| Crystal | Space group | System | Method | Calculated Eg^dir [eV] | lab value |
|---|---|---|---|---|---|
| MgZnO2 | P3m1 | +4.5% shear strain between [1-100] and [11-20] | HSE06@PBE | 3.383 | MgZnO2 (alloy, P63mc): band gap = 4.5 eV (film) |
| AlB5N6 | P-62m | -3% uniaxial strain along [1-100] | PBE+D3 | 3.773 | - |
| TeBr2 | P4_2/mnm | - | LDA | 0.541 | - |
| MgHgSe2 | R3m | +2% biaxial strain in the (10-10) plane | HSE06@PBE | 1.021 | - |
| InCuAsCl | R3m | - | HSE06 | 1.151 | - |
| Cu2S | Pn-3m | - | LDA | 1.326 | Cu2S (γ (chalcocite), P21/c): smallest direct gap = 1.7 eV (film, 300 K, transmission and reflection) |
| ordered Si0.5Ge0.5C7 | Imm2 | +3% biaxial strain in the (001) plane | HSE06@PBE | 2.637 | - |
| Ga2AlP3 | I-4m2 | - | PBE0@PBE | 3.167 | - |